First-principles data

Calculations on In3AlP3As (Cm) with HSE06 yield a calculated lowest direct band-gap energy E_dir of 1.706 eV.

Calculations on InGa₇Se₆S₂ (P3m1) (under an applied pressure of 1 GPa) with DD-r2SCANH yield a calculated lowest direct band-gap energy E_dir of 2.082 eV.

With AK13, we obtain for ordered Si₀.₂₅Ge₀.₇₅ (R3m) (biaxially strained by -3% in the (0001) plane) a calculated lowest direct band-gap energy E_dir of 1.325 eV.

Calculations on cinnabar HgTe (+2% biaxial (112̄0) strain at constant perpendicular cell length) with AM05 yield a calculated lowest direct band-gap energy E_dir of 0.587 eV. In the lab, unstrained HgTe (F-43m) shows a band gap of 0 eV (a semimetal, at an unstated temperature).

Calculations on YSeO3F (P21/m) (-0.75% uniaxial strain along [100]) with HSE06 yield a calculated lowest direct band-gap energy E_dir of 5.628 eV.

With LDA, we obtain for the potassium palladium platinum hydride K₄PdPtH₄ (Cmmm) a calculated lowest direct band-gap energy E_dir of 0.890 eV.

Calculations on SP₂O₆F₂ (P3̄) with DD-r2SCANH yield a calculated lowest direct band-gap energy E_dir of 6.239 eV.

With B1WC, we obtain for Zn2SSe (Pmc21) a calculated lowest direct band-gap energy E_dir of 2.741 eV.

With HSE06, we obtain for ZnInAsSe (R3m) (biaxially strained by -1% in the (0001) plane) a calculated lowest direct band-gap energy E_dir of 0.966 eV, a total energy per atom referenced to zero strain of 1.964 meV/atom and a direction-averaged in-plane stress σip (positive for tension) of -1.272 GPa.

Calculations on Sc₂CS (I4̄2d) with PBEsol yield a calculated lowest direct band-gap energy E_dir of 1.033 eV.

Calculations on β-BaHfP₂O₈ with HSE06 yield a calculated lowest direct band-gap energy E_dir of 6.434 eV.

Calculations on ordered Sn₀.₂₅Si₀.₇₅ (Pmmn) (biaxially strained by -0.75% in the (010) plane) with HSE06 yield a calculated lowest direct band-gap energy E_dir of 0.932 eV, a total energy per atom referenced to zero strain of 1.457 meV/atom and a direction-averaged in-plane stress σip (positive for tension) of -1.344 GPa.

Calculations on GeO₂ (I4₁/amd) with LDA yield a calculated lowest direct band-gap energy E_dir of 3.079 eV. When GeO2 (rutile, P42/mnm) is measured, the band gap is 4.6 eV.

With DD-r2SCANH, we obtain for the calcium sulfide CaS₂ (I4/mcm) a calculated lowest direct band-gap energy E_dir of 3.592 eV.

With r2SCAN+D3(BJ)-ATM, we obtain for the silver sodium bismuth bromide AgNa₂BiBr₆ (R3) (in the KNa₂BiBr₆ lattice) a calculated lowest direct band-gap energy E_dir of 3.102 eV.

With HSE06, we obtain for Mg2HgBe2S5 (I-4m2) (at 1.5 GPa) a calculated lowest direct band-gap energy E_dir of 3.156 eV.